Computed values

Q: What does PBE+D3(BJ) give for GeSSe (space group P3m1, No. 156)?
A: The lowest optical phonon frequency at Γ (imaginary shown as negative) is 146.4 1/cm.

Task: estimate the GGA-PBEsol result for Sc4AlGaN6 (space group C2/m) (+1.6% biaxial strain in the (001) plane).
Answer: lowest optical phonon frequency at Γ (imaginary shown as negative) 47.54 1/cm, one-third of the trace of the high-frequency dielectric tensor 9.516 and static refractive index n(0) averaged over directions 3.085

Task: estimate the r²SCAN result for Ru₂CoPtSi₈ (space group P4mm, No. 99).
Answer: theoretical bandgap 0.00 eV

Q: What does WC give for a 2D sheet of SnS₂ (uniaxial ε = +0.8% along the shortest lattice translation)?
A: The E_vac − E_VBM is 6.76 eV.

Task: estimate the DFT-LDA result for Sr₂HfTiO₆ (space group Amm2, No. 38) (+1% isotropic strain within the (001) plane).
Answer: electron effective mass 2.05 mₑ

Q: What does LDA+U give for CoZnO₂ (space group P3m1, No. 156) (+1.5% (0001) biaxial strain, out-of-plane dimension fixed) (remark: not the ground state)?
A: The largest on-site spin moment is 2.732 Bohr magnetons.

Q: What does rev-vdW-DF2 give for r-BN (space group R3m)?
A: The formation energy per atom is -1.37 eV atom⁻¹.
Measurements on BN (R3m) find a formation enthalpy of -247.6 kJ/mol (r-BN (rhombohedral), 298 K, derived from measured w-BN to r-BN transformation enthalpy, transformation enthalpy calorimetry).

Q: What does PBE+D3(BJ) give for Ga2Al2N3As (space group P3m1) (+3.6% shear strain between [0001] and [1-100]) (remark: doubtful: the average over energy may be far from the value at the Fermi level itself, and can even change the other way)?
A: The electronic DOS in a window of about ±0.2 eV centered on the Fermi energy is 0.115 states/eV per atom.

Task: estimate the revTPSS result for TiN.
Answer: atomic volume 9.5 A^3/atom
As measured, TiN (Fm-3m) has a volume of 9.51 Å³/atom (diffraction).

Q: What does GGA-PBEsol give for spinel CuCrTiS₄ (space group Imma, No. 74)?
A: The net magnetization is 0.41 μ_B/atom.

Q: What does HSE give for wurtzite CdS (space group P63mc)?
A: The theoretical direct gap Eg,dir is 2.274 eV.
Experimentally, CdS (P63mc) has a band gap of 2.5 eV.

Task: estimate the Tersoff (force field) result for ST12 Ge (-1.2% uniaxial deformation along [110]).
Answer: strain energy 0.640 meV/atom and uniaxial normal stress (compression negative) -0.780 GPa

Q: What does r²SCAN give for K3Sb (space group P63/mmc) (at 4 GPa)?
A: The atomic volume is 35.3 A^3/atom.
Measurements on K3Sb (P63/mmc) at ambient pressure find a volume of 42.02 Å³/atom (diffraction).

Task: estimate the GGA-PBE result for CoNiSi₂ (space group Pmn2₁, No. 31).
Answer: ρ_calc 6.027 g/cm³, average nearest-neighbor distance 2.279 Å, cell parameter a 3.172 Å, unit-cell edge length b 5.210 Å, unit-cell parameter c 5.794 Å and average nearest-neighbor distance at the 10-coordinate Ni site 2.491 Å

Task: estimate the CHGNet 0.3.0+D3(BJ) (machine-learned potential) result for Zr₁₁VO₂₄ (space group Pmm2, No. 25) (+2% isotropic strain within the (001) plane).
Answer: strain energy 11.33 meV/atom and mean in-plane normal stress in the tension-positive convention 7.695 GPa

Q: What does DFT-LDA give for defect chalcopyrite CdAl₂Te₄ (-3% isotropic strain within the (001) plane)?
A: The electron effective mass is 0.29 mₑ.

Q: What does DFT-LDA give for PdAu2Ag2Sb (space group P-4m2) (+4.5% shear strain between [110] and [001])?
A: The average nearest-neighbor distance is 2.679 Å, the distance from palladium to the closest atom in its first coordination shell is 2.657 Å and the d_max from Pd to its first coordination shell is 2.993 Å.

Q: What does PW91 give for Lu₂CoGa₈ (space group P4/mmm, No. 123)?
A: The formation energy per atom is -0.45 eV atom⁻¹.

Q: What does PW91 give for In₂AlPSb₂ (space group P3m1, No. 156) (remark: without LO-TO splitting)?
A: The highest-frequency Γ mode without LO–TO splitting is 314 1/cm.

Task: estimate the GGA-PBEsol result for Ba₂ScTaO₆ (space group Pmm2, No. 25) (-2% isotropic strain within the (010) plane) (remark: doubtful).
Answer: theoretical direct gap Eg,dir 1.131 eV
In the lab, unstrained Ba2ScTaO6 (Fm-3m) shows a band gap of 4.66 eV (powder, diffuse reflectance).

Task: estimate the r²SCAN result for MgSiO₃ (space group R3c, No. 161) (-2.4% isotropic strain within the (0001) plane).
Answer: electron effective mass 0.45 mₑ

Q: What does SevenNet-l3i5 (machine-learned potential) give for SnSi₂Ge₃ (space group P3m1, No. 156)?
A: The atomic volume is 24.2 A^3/atom.

Task: estimate the GGA-PBEsol result for NbV₃C₂N₂ (space group Pmm2, No. 25).
Answer: ρ_calc 6.672 g/cm³, average nearest-neighbor distance 2.079 Å, cell parameter a 2.834 Å, unit-cell edge length b 5.366 Å, unit-cell parameter c 4.874 Å and average nearest-neighbor distance at the 6-coordinate V site 2.096 Å

Task: estimate the GGA-PBEsol result for HfZrO₄ (space group Pmmn, No. 59) (+1.6% isotropic strain within the (001) plane).
Answer: theoretical bandgap 3.83 eV